Computed values

Crystal  Space group  System  Theory  Remark  Heat of formation [eV/atom]  expt.
AuCu5Cl6  P3m1, #156  -  SevenNet-0 (machine-learned potential)  -  -0.37  -
CdSn2SSe2  P3m1  -  r2SCAN+rVV10  -  -0.52  -
Ta2TiC3  P-3m1, #164  -  WC  doubtful: it includes the strain energy of another functional's geometry  -0.84  -
Cd2Zn2S3Se  P3m1, #156  -  LDA  doubtful: it includes the strain energy of another functional's geometry  -0.71  -
YTl2GaSe4  P2/m, #10  -  GGA-PBEsol  -  -0.83  -
HgGa5  P-6m2, #187  -  GGA-PBEsol  -  0.05  -
MnFe2Co2Ni7  Pmmm, #47  -  MACE-MPA-0 (machine-learned potential)  -  -0.07  -
CaCdFe5Zn5  P3m1, #156  -  MACE-MPA-0 (machine-learned potential)  -  0.09  -
Pb2NbSnO6  I4/m, #87  -  GGA-PBEsol  -  -1.76  -
WS2  Pa-3  -  vdW-DF-cx  -  -0.39  WS2 (P63/mmc): formation enthalpy -259.4 kJ/mol (thermochemical tables)
Sc2Ni2SnSe  R3m  -  PET-OMat-S (machine-learned potential)  -  -0.79  -
Sn2S3Se  Cm, #8  ordered Cm structure with 42% unlike-atom pairs  PBE+D3(BJ)  -  -0.48  -
GaBSb2  P-6m2, #187  -  rVV10  -  0.88  -
Mn3Ru3In2C2  P-4m2  -  GGA-PBEsol  -  0.00  -
LaYAl2O6  P4/mmm, #123  -  revPBE  doubtful: it includes the strain energy of another functional's geometry  -3.22  -
LiNiVF6  P4_2nm, #102  -  PBE+U  -  -2.95  -